Computed values

ZrV₂W₃Si₃ in Amm2 / r²SCAN / average nearest-neighbor distance around V (CN = 11): 2.784 Å
CsAuBr₃ perovskite in I4/mmm / GGA-PBE (remark: doubtful) / average distance from Br to the nearest atom: 2.506 Å
lanthanum tantalate (100) in I-4m2, film 10.0 angstroms in thickness / r²SCAN / E_vac − E_VBM: 5.68 eV
zinc-blende CdSe in F-43m, (110) surface, 8.8 Å film / bond-order (force field) / surface energy σ: 0.75 J/m2
AlB₂N₂P in Cm / r²SCAN+D3(BJ) / a-axis length: 10.89 Å / b lattice parameter: 2.898 Å / c-axis lattice parameter: 4.901 Å
theta-alumina (100) in C2/m, film 17.2 angstroms in thickness / WC / CBM depth below vacuum: 2.71 eV; vs expt.: Al2O3 (phase not stated): electron affinity = 1.35 eV
vacancy-ordered double perovskite rubidium hexabromostannate (111), film 18.4 angstroms in thickness / LDA / E_vac − E_VBM: 6.49 eV
iron diantimonide (010) in Pnnm, film 9.6 angstroms in thickness / GGA-PBE (remark: doubtful) / workfunction: 4.66 eV
hcp Ag in P63/mmc, (0001) surface, 9.6 Å film / PW91 / surface energy σ: 0.84 J/m2; vs expt.: Ag (Fm-3m): mean surface energy = 1.14 J/m²
pyrite-type platinum diantimonide / GGA-PBE / formation energy: -0.47 eV per atom; vs expt.: formation enthalpy = -159.6 kJ/mol (powder, high-temperature direct synthesis calorimetry)
In₃P₂As (100) in Imm2, film 4.2 angstroms in thickness / LDA / E_vac − E_VBM: 5.43 eV
Ga₃AsSb₂ in P3m1, Se-for-Sb substitution (site 2 of 2), 1/8 substitution / r²SCAN (remark: doubtful: it includes the strain energy of another functional's geometry) / substitution energy: -0.02 eV
MgSiO3 in C2/m, neutral O vacancy (next to 1 Mg and 2 Si), 30-atom cell / GGA-PBEsol / calculated maximum gap around the Fermi energy: 2.397 eV / calculated HOMO-LUMO energy gap ΔE_HL: 2.397 eV; vs expt.: undoped MgSiO3 (enstatite, Pbca): band gap = 8.8 eV (300 K, normal-incidence specular reflectance)
Ni₂AlBi (100) in Pmn2₁, film 7.9 angstroms in thickness / LDA / average nearest-neighbor distance: 2.432 Å / z_max − z_min of the slab's atomic positions: 6.346 Å / closest atom–atom distance: 2.336 Å
SnPtS₂Se₂ in Pm, isolated sheet, 1-layer / HSE (remark: doubtful) / CBM depth below vacuum: 4.77 eV
HfO2 in P42/nmc, (100) surface, 5.3 Å film / HSE06@PBE / E_vac − E_VBM: 5.88 eV
In₂GaP₃ in P3m1, neutral P vacancy defect (next to 1 Ga and 3 In), 24-atom supercell under +0.5% (0001) biaxial strain ({111} of the parent cubic lattice), pure-element chemical potentials / MACE-MPA-0 (machine-learned potential) / E_f: 1.66 eV
hcp cobalt (0001), film 18.1 angstroms in thickness / EAM (force field) / surface energy σ: 2.31 J/m2; vs expt.: Co (β (HCP), P63/mmc): mean surface energy = 2.1 J/m²
SrPtSi in P2₁3 / GGA-PBE / calculated band gap E_g: 0.00 eV
GeO2, (001) film, about 7 Å thick, with Nb for the outermost Ge / GGA-PBEsol / calculated band gap E_g: 0.00 eV
Ca₂GaSn in Amm2 / LDA / calculated band gap E_g: 0.00 eV
ordered In₀.₂₅Ga₀.₂₅Al₀.₅N (100) in I-4, film 6.8 angstroms in thickness / HSEsol / CBM depth below vacuum: 4.46 eV
NiCu5 in P2/m, (001) surface, 12.5 Å film / GGA-PBEsol / calculated band gap E_g: 0.00 eV
Ti3VO8 in Cm / SevenNet-0 (machine-learned potential) / K_0: 165 GPa